Computed values

At the CAM-B3LYP level, orthorhombic Cd₃S₂Se₂Zn (Cmm2) shows a computed widest band gap in the vicinity of the Fermi level of 4.380 eV and a computed energy gap between occupied and unoccupied states of 4.380 eV.
Experimentally, undoped BP (F-43m) has a band gap of 2.2 eV (powder, optical spectroscopy). At the GGA-PBEsol level, the point defect As(B) in wurtzite BP (1 in 24) shows a computed widest band gap in the vicinity of the Fermi level of 0.271 eV and a computed energy gap between occupied and unoccupied states of 0.000 eV.
Experimentally, MgO3Zn2 (alloy, P63mc) has a band gap of 3.99 eV (film, optical transmission). According to HSE, trigonal MgO₃Zn₂ (P3̄m1) has a computed widest band gap in the vicinity of the Fermi level of 3.430 eV and a computed energy gap between occupied and unoccupied states of 3.430 eV.
According to SCAN+rVV10, P substituting for Se in WMoS3Se (P-3m1) (1 in 6) (remark: doubtful) has a computed widest band gap in the vicinity of the Fermi level of 0.536 eV.
At the DD-RSH-CAM level, rhombohedral Ba₃O₄Zn (R3̄c) shows a computed widest band gap in the vicinity of the Fermi level of 4.717 eV and a computed energy gap between occupied and unoccupied states of 4.717 eV.
According to HSE, orthorhombic BiCuF₂S (Cmcm) has a computed widest band gap in the vicinity of the Fermi level of 2.822 eV and a computed energy gap between occupied and unoccupied states of 2.822 eV.
According to r2SCAN+D3(BJ), triclinic CsSSnTe₂ (P1̄) has a computed widest band gap in the vicinity of the Fermi level of 1.102 eV and a computed energy gap between occupied and unoccupied states of 1.102 eV.
According to HSE, the point defect W(Si) in wurtz-stannite Cu₂MgSe₄Si (25% W) has a computed widest band gap in the vicinity of the Fermi level of 1.543 eV, a computed energy gap between occupied and unoccupied states of 1.543 eV, a total magnetization of the cell of 2 μB and a maximum atom-resolved spin moment of 1.299 μB.
In experiments on undoped Mg2O4Si (forsterite, olivine, Pnma), the band gap is 8.8 eV (approximate). At the HSE level, the point defect Ir(Mg) (4-fold site) in orthorhombic Mg₂O₄Si (Cmc2₁) (1 in 12) shows a computed widest band gap in the vicinity of the Fermi level of 3.243 eV, a computed energy gap between occupied and unoccupied states of 3.243 eV, a total magnetization of the cell of 1 μB and a maximum atom-resolved spin moment of 0.775 μB.
According to LDA, the neutral point defect Pᵢ in tetragonal As₂CsMg₄P (P4/mmm) (32-atom cell) has a computed widest band gap in the vicinity of the Fermi level of 0.680 eV and a computed energy gap between occupied and unoccupied states of 0.000 eV.
At the HSE level, Sn substituting for In (next to 2 As and 2 P) in In2Ga4PAs5 (Cm) (1 in 6) shows a computed widest band gap in the vicinity of the Fermi level of 0.717 eV and a computed energy gap between occupied and unoccupied states of 0.000 eV.
According to HSE, the point defect In(Sn) in monoclinic AsBe₂P₃Sn₂ (C2) (1 in 8) has a computed widest band gap in the vicinity of the Fermi level of 1.343 eV and a computed energy gap between occupied and unoccupied states of 0.000 eV.
Measurements on undoped LiCu3TiTe4 (P-43m) find a band gap of 1.34 eV (powder, diffuse reflectance). At the HSE level, S substituting for Te in LiCu3TiTe4 (P-43m) (1 in 16) shows a computed widest band gap in the vicinity of the Fermi level of 1.695 eV and a computed energy gap between occupied and unoccupied states of 1.695 eV.
According to GGA-PBEsol, the point defect Hg(Al) (site 2 of 6) in monoclinic Al₆GaNP₆ (Cm) (1 in 18) has a computed widest band gap in the vicinity of the Fermi level of 0.604 eV and a computed energy gap between occupied and unoccupied states of 0.000 eV.
According to HSE06+SOC, the point defect Bi(Te) in rhombohedral ordered BaSe₀.₅Te₀.₅ (R3̄m) (1 in 7) (remark: doubtful: differences from other cells or methods may come from unequal k-meshes, smearings or other settings) has a computed widest band gap in the vicinity of the Fermi level of 0.752 eV and a computed energy gap between occupied and unoccupied states of 0.752 eV.
According to HSE06+D3(BJ), the point defect Cd(Bi) (site 4 of 4) in triclinic ordered Bi₂S₀.₅Te₂.₅ (P1) (1 in 12) has a computed widest band gap in the vicinity of the Fermi level of 0.877 eV and a computed energy gap between occupied and unoccupied states of 0.000 eV.
Experiment gives PbS (Fm-3m) a band gap of 0.41 eV (bulk). According to GW (G0W0 from r2SCAN), galena (PbS) (Fm3̄m) has a computed widest band gap in the vicinity of the Fermi level of 0.797 eV and a computed energy gap between occupied and unoccupied states of 0.797 eV.
According to LDA, trigonal Cd₂S₅Se₃Zn₆ (P3m1) has a computed widest band gap in the vicinity of the Fermi level of 0.690 eV and a computed energy gap between occupied and unoccupied states of 0.690 eV.
At the HSE level, cubic Cl₆Fr₂NaTl (Fm3̄m) shows a computed widest band gap in the vicinity of the Fermi level of 3.201 eV and a computed energy gap between occupied and unoccupied states of 3.201 eV.
According to HSE, the point defect Cu(Mg) in rhombohedral ordered Mg₀.₅Hg₀.₅O (R3̄m) (1 in 13) (remark: doubtful) has a computed widest band gap in the vicinity of the Fermi level of 2.293 eV.
According to r²SCAN, Co substituting for Cu in Cu2Al2SSe3 (C2) (25% Co) has a computed widest band gap in the vicinity of the Fermi level of 0.916 eV and a computed energy gap between occupied and unoccupied states of 0.916 eV.
At the r2SCANh level, the neutral point defect Vac(O) (site 1 of 4) in orthorhombic O₆Pb₃Ru (Cmc2₁) (40-atom cell) shows a computed widest band gap in the vicinity of the Fermi level of 1.629 eV, a computed energy gap between occupied and unoccupied states of 1.629 eV, a total magnetization of the cell of 8 μB and a maximum atom-resolved spin moment of 1.073 μB.
At the r2SCAN+rVV10 level, the point defect Y(La) in orthorhombic La₂O₅Zr (Cmcm) (1 in 8) shows a computed widest band gap in the vicinity of the Fermi level of 3.940 eV and a computed energy gap between occupied and unoccupied states of 3.940 eV.
At the HSE level, Zr substituting for V in HfV2O7 (Pa-3) (1 in 8) shows a computed widest band gap in the vicinity of the Fermi level of 3.273 eV, a computed energy gap between occupied and unoccupied states of 0.620 eV, a total magnetization of the cell of 1 μB and a maximum atom-resolved spin moment of 0.297 μB.
In the lab, undoped S2W (2H, P63/mmc) shows a band gap of 1.35 eV (single crystal, 300 K, indirect, optical absorption). According to rVV10, the point defect Lu(W) in tungstenite (S₂W) (P6₃/mmc) (1 in 8) has a computed widest band gap in the vicinity of the Fermi level of 0.344 eV and a computed energy gap between occupied and unoccupied states of 0.000 eV.
At the GW (G0W0 from PBEsol) level, triclinic Ag₂O₇W₂ (P1̄) shows a computed widest band gap in the vicinity of the Fermi level of 2.582 eV and a computed energy gap between occupied and unoccupied states of 2.582 eV.
According to HSE, F substituting for S (site 3 of 5) in Mg2Pb4S5Se (Pmm2) (1 in 20) has a computed widest band gap in the vicinity of the Fermi level of 1.024 eV and a computed energy gap between occupied and unoccupied states of 0.000 eV.
At the HSE level, the neutral point defect Vac(O) (site 2 of 4) in α-KLuO₈W₂ (24-atom cell) shows a computed widest band gap in the vicinity of the Fermi level of 2.639 eV, a computed energy gap between occupied and unoccupied states of 1.667 eV, a total magnetization of the cell of 2 μB and a maximum atom-resolved spin moment of 0.682 μB.
At the r²SCAN level, monoclinic ordered Cd₀.₆Hg₀.₄Se (Cm) shows a computed widest band gap in the vicinity of the Fermi level of 0.305 eV and a computed energy gap between occupied and unoccupied states of 0.305 eV.
According to HSE, the point defect As(Se) in hexagonal CuKSe (P6₃/mmc) (1 in 8) (remark: doubtful) has a computed widest band gap in the vicinity of the Fermi level of 1.116 eV.
According to HSE06+D3(BJ), the point defect Ta(Ag) in monoclinic AgCNO (P2₁/m) (1 in 8) (remark: doubtful) has a computed widest band gap in the vicinity of the Fermi level of 1.094 eV.
Experiment gives undoped PbSe (cubic, Fm-3m) a band gap of 0.27 eV (300 K). At the rev-vdW-DF2 level, the point defect Zr(Pb) in clausthalite (PbSe) (1 in 16) (remark: doubtful: the moment doesn't fit the electron count, so bands are partly filled on this k-mesh) shows a computed widest band gap in the vicinity of the Fermi level of 0.682 eV and a computed energy gap between occupied and unoccupied states of 0.000 eV.